First-principles data

PET-OMAD-S (machine-learned potential) run on rhombohedral ScRhZn₃Cd (R3m, No. 160) finished: θD from the mean sound velocity = 374.1 K
r2SCANh run on rhombohedral rubidium niobate (RbNbO₃) (R3m, No. 160) finished: theoretical lowest direct band-gap energy E_dir = 4.420 eV
PBEsol run on Sr2BN2I (R-3m) finished: formation energy = -1.39 eV per atom
HSE06+D3(BJ) run on rhombohedral zirconium disulphide (ZrS₂) (R3̄m, No. 166), ε_biax = -1.5% in the (0001) plane finished: theoretical lowest direct band-gap energy E_dir = 2.529 eV
PET-OMat-S (machine-learned potential) run on rhombohedral AuBiS₂ (R3̄m, No. 166) finished: volume per atom = 29.6 Å³/atom
r2SCAN+rVV10 run on monoclinic Nb₆Cr (C2/m, No. 12), uniaxially strained by +1% along [100], zero transverse strain finished: density of states N(E) averaged over approximately EF ± 0.2 eV = 1.218 states/eV per atom, strain energy per atom = 1.298 meV atom⁻¹, axial stress under uniaxial loading (tensile positive) = 2.371 GPa
r2SCAN run on monoclinic tin(IV) oxide (SnO₂) (C2/m, No. 12) finished: crystal density = 5.956 g/cm3, ⟨dNN⟩ = 2.041 Å, lattice parameter along the a axis = 5.925 Å, b-axis length = 8.845 Å, unit cell dimension c = 5.579 Å, conventional-cell β = 120.4 ° [experimental value: SnO2 (cassiterite, P42/mnm): density = 6.99 g/cm³ (gem-quality mineral)]
PBEsol run on monoclinic GaAl₃PSb₃ (Pm, No. 6), at the lattice parameters of GaAl₃PAs₃ finished: theoretical lowest direct band-gap energy E_dir = 0.243 eV
PBEsol+DMFT run on tetragonal CuTi₂Sb₃ (P4̄m2, No. 115) finished: long-time d-shell moment in the paramagnet (maximum over sites) = 0.256 μ_B, largest instantaneous d-electron local moment = 1.667 μ_B, quasi-particle mass in units of the bare band mass = 1.218
PBEsol run on tetragonal Rb₂RuO₂Cl₄ (I4/mmm, No. 139), at the lattice parameters of Cs₂RuO₂Cl₄ (remark: doubtful: two programs disagree under PBEsol) finished: wavenumber of the lowest-lying optical phonon at the Brillouin zone centre (negative if imaginary) = -112.9 cm-1
r2SCAN run on tetragonal MoZrCrRu (P4mm, No. 99) finished: crystal density = 9.130 g/cm3, ⟨dNN⟩ = 2.671 Å, lattice parameter along the a axis = 3.116 Å, unit cell dimension c = 6.374 Å, mean Mo-site bond distance (CN = 8) = 2.657 Å
PBEsol run on rhombohedral KTlI₂ (R3m, No. 160) finished: average electron effective mass = 0.34 mₑ
LDA run on tetragonal PbGeTe₄ (I422, No. 97), ε_biax = -0.5% in the (001) plane finished: volume per atom = 29.2 Å³/atom
PBEsol run on tetragonal Fr₂MnI₄Cl₂ (I4/mmm, No. 139) finished: polycrystalline transverse sound velocity = 1.042 km s⁻¹, θD from the mean sound velocity = 103.3 K
MACE-MPA-0 (machine-learned potential) run on rhombohedral Hf₂CAl (R3m, No. 160) finished: bulk elastic modulus = 153 GPa
OFR2 run on TaNbMo (Imma) (remark: doubtful: it includes the strain energy of another functional's geometry) finished: formation energy = 0.03 eV per atom
PET-OMAD-S (machine-learned potential) run on hexagonal AgCuAl₂O₄ (P6̄m2, No. 187) (remark: without LO-TO splitting) finished: highest optical phonon frequency at Γ = 802 cm-1
PBEsol run on orthorhombic Hf₆Mn₃NiIr₂ (Immm, No. 71) finished: volume per atom = 15.8 Å³/atom
HSE06 run on Cu2ZnZrSe4 (I-4) finished: average electron effective mass = 0.56 mₑ
vdW-DF3-opt2 run on hexagonal-diamond germanium, -2% uniaxial strain parallel to [11̄00] (remark: without LO-TO splitting) finished: highest optical phonon frequency at Γ = 288 cm-1 [experimental value: unstrained Ge (4-layer polytype, P63/mmc): highest zone-centre phonon = 299 cm⁻¹ (powder, Raman)]
WC run on WTaRh6 (P-6m2) finished: theoretical E_gap = 0.00 eV
r2SCAN+SOC run on tetragonal HfW₃ (P4/mmm, No. 123), at the lattice parameters of HfNb₃ finished: density of states N(E) averaged over approximately EF ± 0.2 eV = 1.001 states/eV per atom, mean Fermi velocity ⟨vF⟩ = 4.436 10⁵ m/s
SevenNet-0 (machine-learned potential) run on tetragonal Ba₂CrTaSO₅ (I4mm, No. 107) (remark: not the ground state; without LO-TO splitting) finished: highest optical phonon frequency at Γ = 640 cm-1
DD-PBE0 run on triclinic Li₂Ca₂BrCl₅ (P1, No. 1) finished: theoretical E_gap = 8.21 eV
LDA run on tetragonal Ba₂Zn₂BiSbF₂ (P4mm, No. 99) finished: theoretical E_gap = 0.00 eV
r2SCAN run on triclinic AgGaCl₃Br (P1, No. 1), -1% uniaxial strain parallel to [100] finished: strain energy per atom = 0.028 meV atom⁻¹, axial stress under uniaxial loading (tensile positive) = -0.037 GPa
optB88-vdW run on orthorhombic IrPTe (Pca2₁, No. 29) finished: theoretical lowest direct band-gap energy E_dir = 1.533 eV
PET-OMat-S (machine-learned potential) run on orthorhombic Cs₂HgI (Cmcm, No. 63) finished: Hill shear modulus = 2.86 GPa, Hill-averaged Young's modulus = 7.30 GPa, Poisson's ratio (Voigt–Reuss–Hill average) = 0.274, vL (polycrystal) = 1.491 km s⁻¹, polycrystalline transverse sound velocity = 0.831 km s⁻¹, θD from the mean sound velocity = 70.61 K
r2SCAN run on LuSc3N2O3 (Cm) finished: theoretical E_gap = 2.05 eV
PBEsol run on Sr3CaCu2 (P4/mmm) finished: density of states N(E) averaged over approximately EF ± 0.2 eV = 0.945 states/eV per atom, Hill shear modulus = 14.41 GPa, Hill-averaged Young's modulus = 36.01 GPa, elastic stiffness coefficient c11 = 50.81 GPa, elastic stiffness coefficient c12 = 8.86 GPa, elastic stiffness coefficient c13 = 13.38 GPa
LDA run on orthorhombic Ni₂CuAl (Pmmm, No. 47) finished: density of states N(E) averaged over approximately EF ± 0.2 eV = 0.329 states/eV per atom, mean Fermi velocity ⟨vF⟩ = 5.672 10⁵ m/s
PBEsol run on SbGa2B2P5 (R3m), at 1.5 GPa finished: volume per atom = 17.1 Å³/atom